Computed values

As measured, MgO (rocksalt, Fm-3m) has a highest zone-centre phonon of 401 cm⁻¹ (powder, IR absorption). wurtzite MgO in P63mc was studied in DFT-PBEsol (remark: without LO-TO splitting), where its top zone-centre optical mode equals 526 cm^-1.

Al2Ru in Fddd, orthorhombic (-2% uniaxial strain parallel to [100]) was studied in DFT (r2SCAN), where its strain energy per atom equals 6.108 meV per atom and its tension-positive uniaxial stress equals -7.103 GPa.

Experimentally, AgInSe2 (I-42d) has a highest zone-centre phonon of 219 cm⁻¹ (single crystal, polarised far-infrared reflectivity at room temperature). CuAu-ordered silver indium selenide in P-4m2, tetragonal was studied in r2SCAN+rVV10 (remark: without LO-TO splitting), where its top zone-centre optical mode equals 211 cm^-1.

In3O4 in Fd-3m, cubic was studied in DFT-PBE, where its ΔHf equals -1.41 eV per atom.

PbZrBa2O6 in Fm-3m, cubic (-2% (001) biaxial strain) was studied in r2SCAN+rVV10, where its average electron effective mass equals 0.37 m0.

Within PBE+U, Tl2ZnFeF7 in Imma is found to have a ΔHf of -2.44 eV per atom.

V3NbO8 in Cmmm, orthorhombic was studied in PET-OMat-S (machine-learned potential), where its volume equals 10.9 Å³ per atom.

B2 nickel monoaluminide was studied in r2SCAN+rVV10 (remark: without LO-TO splitting), where its top zone-centre optical mode equals 314 cm^-1.

Within DFT (r2SCAN), wurtzite germanium carbide in P6_3mc, hexagonal (initialized in the wurtzite phase) is found to have a longitudinal sound velocity vl (polycrystalline) of 8.322 km/s, an isotropic aggregate VS of 5.271 km/s and a Debye temperature from elastic constants of 756.1 K.

In experiments on unstrained W0.5Mo0.5S2 (alloy, P63/mmc), the smallest direct gap is 1.86 eV (300 K, A exciton transition energy, exciton binding not added). ordered W0.5Mo0.5S2 in P-6m2, hexagonal (-2.4% uniaxial strain parallel to [11-20]) was studied in DFT (LDA), where its computed minimum direct band gap equals 1.675 eV.

Within PET-OMAD-S (machine-learned potential), Al2Ag2Li in P4/nmm, tetragonal is found to have a volume of 18.5 Å³ per atom.

Experimentally, unstrained KSrCO3F (P-6m2) has a volume of 16.07 Å³/atom (293 K, diffraction). KSrCO3F in P-6m2 (+1% biaxial strain in the (0001) plane) was studied in PET-OMat-S+D3(BJ) (machine-learned potential), where its volume equals 16.5 Å³ per atom.